First-principles data

DFT-HSE06 gives PbTiO$_{3}$ (No. 194) (using the BaTiO$_{3}$ cell parameters) a calculated direct gap E$_{g}$,dir of 3.347 eV.
PBE0@PBE gives GaAlO3 (Cm) (+1.5% uniaxial strain along [100]) a calculated energy band gap of 5.46 eV. Measurements on GaAlO3 (alloy, R-3c) find a band gap of 6.45 eV (film, XPS energy-loss onset).
PET-OMAD-S (machine-learned potential) predicts that CuPt-ordered In$_{2}$PAs (No. 160) has a volume per atom of 26.8 Å3/atom.
DFT-PBE predicts that Ga$_{2}$PAs (No. 156) (external pressure of 4.5 GPa) (remark: without LO-TO splitting) has a highest optical phonon frequency at Γ of 370 cm-1.
DFT-PBEsol predicts that NbW$_{2}$Mo$_{2}$ (No. 69) (+2% [100] uniaxial strain) has a calculated energy band gap of 0.00 eV.
GW (G0W0@PBE) predicts that Sn$_{2}$Ge$_{2}$SSe$_{3}$ (No. 6) has a calculated energy band gap of 0.85 eV.
DFT-PBEsol gives Fe$_{3}$Sn (No. 225) a lowest zone-center optical phonon frequency (negative if imaginary) of 178.5 cm-1.
DFT (LDA) gives VMoCSi (No. 156) an E$_{form}$ of -0.24 eV per atom.
DFT-PBE gives ZrNi (No. 123) (external pressure of 7.5 GPa) a DOS within ~0.2 eV of E$_{F}$ of 1.090 states/eV per atom and an average v$_{F}$ of 4.579 10⁵ m/s.
DFT-PBEsol predicts that Ba3Fe2O5Se (P4/mmm) has a calculated energy band gap of 0.00 eV.
optB88-vdW gives δ′-NbN (No. 194) (remark: without LO-TO splitting) a highest optical phonon frequency at Γ of 585 cm-1.
optB88-vdW gives BaMnF$_{4}$ (No. 36) a maximum atom-resolved spin moment of 4.608 Bohr magnetons. As measured, BaMnF4 (Cmc21) has an ordered moment of 4.8 μB (for Mn, neutron diffraction).